First-principles data

With r2SCAN, we obtain for cubic SrF2 (no spin) a volume of 16 Å³ per atom. In the lab, SrF2 (Fm-3m) shows a volume of 16.26 Å³/atom (diffraction). With r2SCAN, we obtain for NaNi3O4 (P-1, triclinic) a volume of 9 Å³ per atom. Calculations on Sr2HoSbO6 (Fm-3m) with r2SCAN yield a volume of 14 Å³ per atom. Calculations on V2SiO5 (I41/amd, tetragonal) with r2SCANh yield a volume of 11 Å³ per atom. Calculations on SrAl4 (I4/mmm, tetragonal) with r2SCAN yield a volume of 22 Å³ per atom. With r2SCAN+rVV10, we obtain for Ag2BeSiTe4 (I-4, tetragonal) a volume of 28 Å³ per atom. With r2SCAN+rVV10, we obtain for monoclinic AgSbS2 (C2/c, monoclinic) a volume of 23 Å³ per atom. When AgSbS2 (C2/c) is measured, the volume is 23.17 Å³/atom (diffraction). With r2SCAN, we obtain for BaPd2Zn3 (Cmcm, orthorhombic) a volume of 20 Å³ per atom. With r2SCAN, we obtain for Pd2P2O7 (C2/c, monoclinic) a volume of 13 Å³ per atom. With r2SCAN+rVV10, we obtain for ZrSnTe3 (Pnma, orthorhombic) a volume of 33 Å³ per atom. Calculations on α-BiBr with r2SCAN+rVV10 yield a volume of 35 Å³ per atom. Experiment gives it a volume of 33.90 Å³/atom (diffraction). With r2SCAN, we obtain for ScMoN2 (R-3m, rhombohedral) a volume of 11 Å³ per atom. Calculations on LuZnGe2 (P4/mmm, tetragonal) with r2SCAN yield a volume of 18 Å³ per atom. With r2SCAN, we obtain for Zn3BeSe4 (I-42m, tetragonal) a volume of 21 Å³ per atom. With r2SCAN, we obtain for BiGeTe3 (P-31m) a volume of 36 Å³ per atom. With r2SCAN+U, we obtain for Ca16Cr15WO48 (P-1, triclinic) a volume of 11 Å³ per atom.